Calculated properties

AuC2N3 in Cmcm, biaxial ε_∥ = +2.4%, (001) plane / GW (G0W0@PBE) / computed energy band gap: 4.17 eV
SrYGa4 in F-43m / DFT (LDA) / computed energy band gap: 0.00 eV
InGa3BAs5 in Cm / DFT-r2SCAN / computed energy band gap: 0.59 eV
ordered AlP0.25As0.75 in P-4m2, biaxial ε_∥ = +2%, (001) plane / DFT-r2SCAN / computed energy band gap: 1.60 eV
Ga2S2Se in I41md / DFT-HSE06 / computed energy band gap: 3.44 eV
AgSnGaF6 in P3, +3% (0001) biaxial strain, out-of-plane dimension fixed / DFT-HSE06 / computed energy band gap: 4.93 eV
NO2 in P-1, external pressure of 4 GPa / optB86b-vdW / computed energy band gap: 2.03 eV
TiMo2Pt in F-43m / DFT-HSE06 / computed energy band gap: 0.00 eV
ZnSiN2 in R-3m, at 2 GPa / HSE06@PBE / computed energy band gap: 3.70 eV
CoIrSi4 in R-3m / DFT-r2SCAN / computed energy band gap: 0.00 eV
Mg2BeS3 in Cc, +1.5% shear strain between [010] and [001] / DFT-r2SCAN / computed energy band gap: 3.85 eV
NiIrCo2 in F222 / LDA+SOC / computed energy band gap: 0.00 eV
GaAl3BAs5 in R3m, biaxial ε_∥ = -1.5%, (0001) plane / RS-DDH / computed energy band gap: 0.87 eV
AuPbAsO4 in P-1 / rev-vdW-DF2 / computed energy band gap: 2.01 eV
Li2GeO3 in Cmc21 / DFT-PBEsol / computed energy band gap: 3.67 eV [experimental value: optical gap 6.0 eV]
GaBNP in Pmc21 / DFT-HSE06 / computed energy band gap: 1.27 eV